DFT results

Calculations on Cd substituting for In in Sc3In2N5 in C2/m (12.5% Cd) with AM05 (remark: doubtful) yield a total spin moment per cell of 0.000 Bohr magnetons and a largest on-site spin moment of 0.000 Bohr magnetons.
Calculations on an atomically thin sheet of TiMoS4 in Pm (1 layer) with PBE+D3(BJ) yield a cleavage energy Ecl of 0.56 J/m^2.
Calculations on zinc incorporated on the cadmium sublattice in CdAl2HfO6 in P-3m1 (1 in 4) with GGA-PBE yield a unit cell dimension a of 3.385 angstrom, a unit-cell parameter c of 11.39 angstrom, an average distance from the dopant site to its 6 nearest neighbors of 2.196 angstrom and a change in cell volume per atom of -1.661 %.
With PBE+D3(BJ), we obtain for Nb2W2Se7Te in Cm a cell volume per atom of 21.0 A^3/atom.
With PET-MAD-S 1.6+D3(BJ) (machine-learned potential), we obtain for orthorhombic SiS2 a cell volume per atom of 24.6 A^3/atom. In the lab, it shows a volume of 24.96 Å³/atom (diffraction).
With PET-OMat-S (machine-learned potential), we obtain for TiTaGe2Si2 in F222 (remark: without LO-TO splitting) a highest optical phonon frequency at Γ of 363 1/cm.
Calculations on SnGeSi2C4 in Pm with PBEsol+D3 (remark: doubtful: it includes the strain energy of another functional's geometry) yield a mixing enthalpy with respect to R3m SnSiC2 and R3m GeSiC2 of 20.81 meV atom⁻¹.
Calculations on the (11-20) surface of CdHgAsI in R3m (9.2 Å film) with PET-OMAD-S (machine-learned potential) yield an E_surf of 0.16 J/m^2.
Calculations on Si6C3SnGe2 in Cm with r²SCAN+SOC (remark: doubtful: it includes the strain energy of another functional's geometry) yield a ΔHf of 0.37 eV/atom.
With HSE06@PBE, we obtain for the (0001) facet of InGaO3 in R-3 (18.8 Å film) a calculated direct band gap of 3.311 eV. As measured, bulk InGaO3 (β-Ga2O3 type, C2/m) has a band gap of 3.3 eV (approximate).
With GGA-PBE, we obtain for CuAu-type NiPt (remark: doubtful: the cell and its end members may not have kept one structure) a mixing energy relative to Ni and Pt in the Fm-3m structure of -97.63 meV atom⁻¹.
With SevenNet-l3i5 (machine-learned potential), we obtain for InGa3Sb4 in P-43m a vL (polycrystal) of 3.087 km s⁻¹, a polycrystalline shear wave velocity of 1.746 km s⁻¹ and a Debye characteristic temperature from elastic data of 183.4 K.
Calculations on an atomically thin sheet of SnO in Pmn2_1 (4 layers) with CHGNet 0.3.0+D3(BJ) (machine-learned potential) yield a cleavage energy Ecl of 0.35 J/m^2.
With LDA, we obtain for the (100) facet of t-HfO2 (3.6 Å film) (remark: doubtful: it includes the strain energy of another functional's geometry) an E_surf of 1.29 J/m^2.
With RPBE, we obtain for Zn2SnO4 in Pbam a calculated bandgap of 1.46 eV.
With HSE, we obtain for Cd4Hg2SSe5 in Cm a calculated maximum bandgap in the neighbourhood of the Fermi energy of 1.004 eV and a calculated energy gap between occupied and unoccupied states of 1.004 eV.
Calculations on a neutral Ge vacancy (site 1 of 2) in GeSi2N4 in Pm (28-atom cell, from the pure elements) with PET-OMat-S (machine-learned potential) yield a defect formation enthalpy ΔHf of 8.50 eV.
With GGA-PBEsol, we obtain for BaCa2As2 in Cmc2_1 a min. optical phonon freq. at Γ (imag. as negative) of 55.98 1/cm.
Calculations on the (311) facet of CaF2-type CoSi2 (8.0 Å film) with PET-OMat-S (machine-learned potential) yield an E_surf of 1.88 J/m^2.
Calculations on bismuth incorporated on the selenium sublattice in Mo2S3Se in P3m1 (1 in 4) with PBE+D3(BJ) (remark: doubtful: the moment doesn't fit the electron count, so bands are partly filled on this k-mesh) yield a total spin moment per cell of 0.559 Bohr magnetons and a largest on-site spin moment of 0.072 Bohr magnetons.
With r²SCAN, we obtain for HfGeO4 in I4_1/a (remark: doubtful: it includes the strain energy of another functional's geometry) a ΔHf of -2.89 eV/atom.
With rev-vdW-DF2, we obtain for the (010) facet of GaAl3 in C2/m (14.6 Å film) an electron work function of 4.31 eV.
With HSE06@PBE, we obtain for an atomically thin sheet of alpha-GeS (4 layers) a calculated bandgap of 1.90 eV. In experiments on GeS (Pnma), the band gap is 1.6 eV (nanostructure, 60 layers, absorption edge).
With r²SCAN, we obtain for the (11-20) facet of Hf2CN in R-3m (8.0 Å film) (remark: doubtful: it includes the strain energy of another functional's geometry) an E_surf of 3.48 J/m^2.
With Stillinger-Weber (force field), we obtain for Cd6SeSTe4 in Cm a polycrystalline shear wave velocity of 2.025 km s⁻¹ and a Debye characteristic temperature from elastic data of 213.4 K.
Calculations on the (001) facet of AuCuSn2 in Pnnm (8.6 Å film) with MACE-MPA-0 (machine-learned potential) yield an E_surf of 0.62 J/m^2.
Calculations on the (100) facet of MgAlB4 in Immm (4.6 Å film) with GGA-PBEsol yield an electronic DOS in a window of about ±0.2 eV centered on the Fermi energy of 0.361 states/eV per atom.
With AM05, we obtain for nitrogen incorporated on the carbon sublattice (site 2 of 3) in 6H-SiC (4.17% N) (remark: doubtful) a total spin moment per cell of 0.266 Bohr magnetons and a largest on-site spin moment of 0.029 Bohr magnetons.
With GGA-PBEsol, we obtain for the (010) facet of In6P5As in Cm (6.3 Å film) an E_surf of 0.74 J/m^2.
Calculations on Mo2RuIrO8 in P2/m with MACE-MPA-0 (machine-learned potential) (remark: doubtful: it relaxed to a cell whose proportions differ from the given one's by over 8%) yield a polycrystalline shear wave velocity of 3.096 km s⁻¹ and a Debye characteristic temperature from elastic data of 458.4 K.
With GGA-PBEsol, we obtain for LiAg2Cd in P4/mmm an electronic DOS in a window of about ±0.2 eV centered on the Fermi energy of 0.305 states/eV per atom and an average electron speed at the Fermi level of 10.30 10⁵ m/s.
Calculations on an atomically thin sheet of WMoSSe3 in Cm (2 layers) with r²SCAN+D3(BJ) yield a cleavage energy Ecl of 0.45 J/m^2.